[SevenNet-0 (machine-learned potential)] Ca4AuCu [I422, No. 97]: volume = 29.3 Å³ per atom
[HSE06 hybrid DFT] Sn4SiGe5 [R3m, No. 160]: volume = 27.3 Å³ per atom
[DFT-LDA] Cu2HgPbSSe3 [Cm, No. 8]: volume = 23.3 Å³ per atom
[DFT (PBEsol)] Zr3TiTa4Si4 [I4mm, No. 107]: volume = 17.4 Å³ per atom
[BLYP] LiCd2GaO4 [I-42m, No. 121]: volume = 14.8 Å³ per atom
[OFR2] Ti2VNi [P4/mmm, No. 123]: volume = 13.9 Å³ per atom
[HSE06+D3(BJ)] In2Ga2S3Se [Cm, No. 8], +2% isotropic strain within the (100) plane: volume = 24.4 Å³ per atom
[PET-MAD-S 1.6 (machine-learned potential)] tetragonal rutile stannic oxide: volume = 12.1 Å³ per atom [experiment: volume = 11.97 Å³/atom (diffraction)]
[PET-OMAD-S (machine-learned potential)] GeSb [Fm-3m]: volume = 23.5 Å³ per atom
[rMS-RPBEl] In3NPAs [P3m1, No. 156], 2 GPa: volume = 22.9 Å³ per atom
[r2SCAN meta-GGA] K2Na2SnO4 [C2/m, No. 12]: volume = 15.9 Å³ per atom
[r2SCAN meta-GGA] Sr2SbBr [P4/mmm]: volume = 36.1 Å³ per atom
[DFT (PBEsol)] GeSi4 [C2/m]: volume = 20.5 Å³ per atom
[r2SCAN+SOC] TaW5Ti2 [I4/mmm, No. 139]: volume = 16.1 Å³ per atom
[HSE06 hybrid DFT] magnesium indium selenide [I-42m, No. 121], +1.6% isotropic strain within the (110) plane: volume = 29.7 Å³ per atom
[PET-MAD-S 1.6 (machine-learned potential)] B7NP6 [I-4m2, No. 119], uniaxially strained by -2.4% along [001]: volume = 10.7 Å³ per atom